crystal  case  functional  softest optical mode frequency at q = 0 (negative if unstable) [cm-1]  directionally averaged lattice thermal conductivity κ_L at room temperature [W/m-K]  in-plane (⊥ c) lattice thermal conductivity at room temperature [W/m-K]  lattice thermal conductivity in the c direction at room temperature [W/m-K]  directionally averaged lattice thermal conductivity at room temperature without isotope scattering [W/m-K]  observed
hexagonal MoTe2  at p = 1 GPa  r²SCAN+rVV10  27.25  18.77  26.27  3.778  20.18  MoTe2 (P63/mmc) at ambient pressure: thermal conductivity = 2.5 W/(m K) (single crystal, along c, 300 K, TDTR), thermal conductivity = 19 W/(m K) (single crystal, in the basal plane, 300 K, beam-offset TDTR)